Calculated properties

Crystal, Space group, System, experimental value, Functional, Cell volume per atom [Å3/atom]
NbPdCu4, "F-43m, no. 216", -, -, MS1, 12.7
B3N2P, I-4m2, at 6 GPa, -, r²SCAN, 7.5
HgO2, "Pa-3, no. 205", -, HgO2 (Pbca): volume 14.62 Å³/atom (diffraction), BLYP, 15.2
YMn2Si2, "Fmmm, no. 69", -, -, r²SCAN, 15.8
CsSnFBr2, P21/m, at 3 GPa, -, DFT-LDA, 25.4
normal spinel Mg2SnO4, Fd-3m, -, -, PBEsol+D3(BJ), 11.1
ScSb2S4Br, "C2/m, no. 12", -, -, PET-MAD-S 1.6 (machine-learned potential), 24.3
Ta4N3, "I4/mmm, no. 139", -, -, GGA-PBEsol, 11.6
alpha-YC2, -, biaxially strained by -2% in the (001) plane, unstrained YC2 (I4/mmm): volume 13.95 Å³/atom (diffraction), HISS, 13.3
BeCd3SeTe3, Pmm2, -, -, GGA-PBEsol, 29.3
Mo, Im-3m, +0.8% biaxial strain in the (111) plane, unstrained Mo (Im-3m): volume 15.58 Å³/atom (diffraction), PET-OMAD-S (machine-learned potential), 15.4
NbW3, "Immm, no. 71", pressurized to 2 GPa, -, HISS, 16.0